Simulation summary

Si2 V1 W2 in No. 127 by DFT (PBEsol) => volume 13.8 Å³ per atom
Mo3 N2 Zr1 in No. 38 by hybrid DFT (HSE06) => volume 12.9 Å³ per atom
rhombohedral BaTiO3 in R3m, +0.75% uniaxial strain along [11-20] by optB88-vdW => volume 13.3 Å³ per atom; vs observed: unstrained BaTiO3 (R3m): volume = 12.84 Å³/atom (diffraction)
C1 N3 Nb4 in No. 164 by PET-OMat-S (machine-learned potential) => volume 11.0 Å³ per atom
B4 zinc oxide, biaxially strained by +1.6% in the (10-10) plane by DFT (PBEsol) => volume 11.9 Å³ per atom; vs observed: unstrained ZnO (P63mc): volume = 11.90 Å³/atom (293 K, diffraction)
Hf1 La2 Mg1 O6 in No. 148 by DFT (PBEsol) => volume 12.8 Å³ per atom
ordered Mg0.5Hg0.5Te in No. 12 by DFT (r2SCAN) => volume 31.7 Å³ per atom
Ca1 O8 Te1 Zr2 in No. 65, biaxially strained by +1.5% in the (001) plane by HSEsol => volume 12.7 Å³ per atom
vacancy-ordered layered perovskite cesium bismuth bromide, biaxially strained by +1.5% in the (0001) plane by hybrid DFT (HSE06) => volume 42.0 Å³ per atom; vs observed: unstrained Cs3Bi2Br9 (P-3m1): volume = 38.79 Å³/atom (diffraction)
As1 Ga2 N1 in No. 156 by DFT-LDA => volume 16.2 Å³ per atom
Ge1 Te4 Zn2 in No. 121, +1.5% uniaxial strain parallel to [100] by DFT (PBEsol) => volume 29.9 Å³ per atom
As3 Ga4 In2 N2 Sb1 in No. 1 by DFT (PBEsol) => volume 20.6 Å³ per atom
ordered Ga0.25Al0.75As0.5P0.5 in No. 156 by DFT (r2SCAN) => volume 21.6 Å³ per atom
Nb1 Rh5 in No. 65, biaxially strained by +1.2% in the (001) plane by DFT (PBEsol) => volume 14.2 Å³ per atom
ordered Hf0.5Zr0.5Au2CuZn2 in No. 12 by HSEsol => volume 16.1 Å³ per atom
Pt1 Sb1 Te1 in No. 31 by MACE-MPA-0 (machine-learned potential) => volume 25.3 Å³ per atom
Au1 Cu5 Pt2 in No. 139 by SOGGA => volume 12.9 Å³ per atom
Al2 Ga5 P3 Sb4 in No. 160, biaxially strained by -1.5% in the (0001) plane by DFT (r2SCAN) => volume 24.6 Å³ per atom
Ag3 F7 Si1 in No. 8, biaxially strained by +1.5% in the (100) plane by DFT (PBEsol) => volume 13.9 Å³ per atom
Ga3NPSb in P3m1 by r²SCAN+D3(BJ) => volume 19.5 Å³ per atom
Cs1 Rh1 Se2 in No. 164 by DFT (PBEsol) => volume 25.0 Å³ per atom
Mo1 Si8 V1 W2 in No. 123 by DFT (PBEsol) => volume 13.1 Å³ per atom
As1 Ca1 Cu1 in No. 194 by PET-OMAD-S (machine-learned potential) => volume 19.3 Å³ per atom
Ag2 I4 Te1 in No. 87 by GFN1-xTB (tight binding) => volume 35.3 Å³ per atom